Calculated properties

- V2ReH (I-4m2), (116) surface: r²SCAN γ_surf 2.81 J m⁻²
- ZnScGaS4 (I-4, no. 82), (1 1 0) face: r²SCAN (remark: perhaps lowered by a distortion) γ_surf 0.46 J m⁻²
- SmSbS3 (P2_1/c, no. 14): r²SCAN density ρ 5.04 g/cm³, decomposition energy (negative if stable) 79 meV per atom
- bismuth pyrotitanate (Bi2Ti2O7) (P3_2, no. 145), gap: own, wavelength: 589, thickness: 500: r2SCAN with independent particles and r2SCANh's gap, at 589 nm refractive index at 589 nm (for photon energies below the direct gap) 2.56, birefringence at 589 nm (if below the direct band gap) 0.002
- La2AcPo3 (Immm, no. 71): r2SCAN, from the optical spectrum Drude plasma frequency 4.33 eV
- GaTa3N6 (Cmc2_1, no. 36): r2SCANh V/N 10.6 Å3/atom
- PdTl (P6_3/mmc, no. 194): r²SCAN modulus of rigidity 14 GPa, Young's modulus 40 GPa
- Pb4Bi3 (R-3): r2SCAN, intrinsic part, bands filled at 300 K spin Hall conductivity (r2SCAN) 670 ħ/e S/cm, r2SCAN spin Hall conductivity with spin polarization parallel to the spin current 249 ħ/e S/cm
- Re8BC (P-6m2, no. 187): r²SCAN bulk modulus 392 GPa
- tungsten trioxide (WO3) (P2_1/c, no. 14): r2SCAN+U V/N 13.2 Å3/atom; vs observed: WO3 (P4/nmm): volume = 13.83 Å³/atom (diffraction)
- V2O3F (P4/m, no. 83): r2SCAN+U magnetic moment per atom 0.50 μB/atom
- Li2SrSiTe2Se2 (Fmm2, no. 42): r2SCAN+rVV10 modulus of rigidity 18 GPa, Young's modulus 45 GPa
- Gd9Ti6NbO28 (P1, no. 1): r²SCAN (remark: the magnetic order is undecided) largest local moment 6.86 μ_B, μ_0M_s 0.15 T, E(lowest non-FM order) − E(FM) -3 meV per magnetic atom
- Cs2RbO (P-3m1, no. 164), (0001) face: r2SCAN+rVV10 γ_surf 0.07 J m⁻²
- HgO (P3221): r2SCAN+D4 magnetic moment per atom 0.00 μB/atom
- CsPt9CuSiAs2 (Amm2, no. 38): r²SCAN phonon-limited resistivity along the most conductive direction at room temperature 22.51 μΩ cm, electrical resistivity anisotropy ratio (max/min) 30.56, electrical resistivity due to phonon scattering at 77 K, calculated with Ziman's formula and the r2SCAN functional 7.03 μΩ cm, temperature coefficient of the phonon-limited resistivity at room temperature in r2SCAN 0.348 % per K, Drude relaxation time at room temperature (r2SCAN) 13.2 fs, r2SCAN plasma frequency 3.26 eV